DFT results

Sn<sub>8</sub>AuPd (space group C222), +3% biaxial strain in the (100) plane, other dimensions held / DFT (PBE) (remark: doubtful) / electronic density of states near the Fermi level (within about 0.2 eV): 0.476 states/eV per atom / strain-induced change in total energy: 15.20 meV per atom
wurtzite ZnTe (space group P6<sub>3</sub>mc) / CHGNet 0.3.0 (machine-learned potential) / volume: 29.6 Å³ per atom [experiment: volume = 27.59 Å³/atom (diffraction)]
YScN2 (space group R-3m) / DFT (PBEsol) / ρ: 5.290 g/cm³ / ⟨d<sub>NN</sub>⟩: 2.311 Å
orthorhombic SiSe<sub>2</sub> (space group Ibam), -0.75% biaxial strain in the (001) plane / HSE06@PBE / calculated lowest direct band-gap energy E<sub>dir</sub>: 2.839 eV